According to PBE, CaO4SnZn2 (space group C2/m, #12) has a calculated density of 5.518 g/cm3, an avg. NN distance r_NN of 2.194 Å, a cell length a of 10.73 Å, a cell length b of 3.166 Å, a c lattice constant of 6.292 Å and a β (conventional cell) of 95.45 degrees. At the PBE level, Al5Ni2 (space group I4/mmm, #139) (+1.2% [110] uniaxial strain) shows a DOS within ~0.2 eV of E_F of 0.338 states/eV per atom and a σ (uniaxial, tension positive) of 1.651 GPa. According to PBE, WPb2 (space group P6222) has a cell volume per atom of 22.8 Å³ per atom. At the r2SCAN level, Au2Cl3Cs (space group Cmcm, #63) (remark: doubtful) shows a directional harmonic mean hole mass ⟨1/m_h*⟩⁻¹ of 1.116 m0. At the PBEsol level, AlB5N6 (space group R3, #146) (external pressure of 2 GPa) shows a cell length a of 4.583 Å, a c lattice constant of 12.95 Å, a calculated density of 3.492 g/cm3, an avg. NN distance r_NN of 1.587 Å, a shortest bond length from B to its first coordination sphere of 1.538 Å and a distance from boron to the furthest atom in its first coordination sphere of 1.673 Å. At the rigid-ion Morse (force field) level, O6Si2Sn (space group C222, #21) (+3% equibiaxial strain in (100)) shows an elastic strain energy of 14.60 meV atom⁻¹ and a mean in-plane normal stress in the tension-positive convention of 4.694 GPa. At the LDA level, Ag2CaGeO4 (space group I-42m, #121) (+2.4% [100] uniaxial strain, lateral dimensions fixed) shows an elastic strain energy of 3.386 meV atom⁻¹ and a σ (uniaxial, tension positive) of 3.066 GPa. According to PET-OMat-S (machine-learned potential), Al2IrLi (space group Fm-3m, #225) has a cell volume per atom of 13.7 Å³ per atom. When it is measured, the volume is 13.54 Å³/atom (diffraction). According to PBEsol, NiAg2Cu4 (space group I4mm) (at 4 GPa) has a calculated energy band gap of 0.00 eV. According to HSE06, ordered In0.5Sc0.5N (space group P3m1, #156) (external pressure of 9 GPa) has a calculated minimum vertical band gap of 2.097 eV. At the r2SCAN level, AlB2-type tantalum diboride (space group P6/mmm, #191) shows a cell volume per atom of 9.1 Å³ per atom. As measured, it has a volume of 8.90 Å³/atom (diffraction). At the HSE06@PBE level, SnPtS2Se2 (space group P2/m) shows a calculated energy band gap of 0.74 eV. At the SevenNet-l3i5+D3(BJ) (machine-learned potential) level, Al2GaInN4 (space group P-42m, #111) shows an isotropic shear modulus μ (Hill approximation) of 87.89 GPa, a modulus of elasticity (Hill average) of 225.2 GPa, a second-order elastic constant C11 of 238.1 GPa, a second-order elastic constant C12 of 138.2 GPa, a second-order elastic constant C13 of 138.4 GPa and a second-order elastic constant C33 of 236.6 GPa. At the HSE06+D3(BJ) level, wurtzite indium monoarsenide shows a calculated energy band gap of 0.51 eV. In the lab, InAs (wurtzite, P63mc) shows a band gap of 0.48 eV (nanostructure, 10 K, polarized photocurrent spectroscopy). At the r2SCAN+D3(BJ) level, elemental selenium (space group R-3, #148) (remark: doubtful) shows a c lattice constant of 4.481 Å. Experiment gives Se (R-3) a = 11.362, c = 4.429 Å (diffraction). At the GFN1-xTB (tight binding) level, hcp iridium shows a cell volume per atom of 15.4 Å³ per atom. As measured, Ir (Fm-3m) has a volume of 14.15 Å³/atom (diffraction).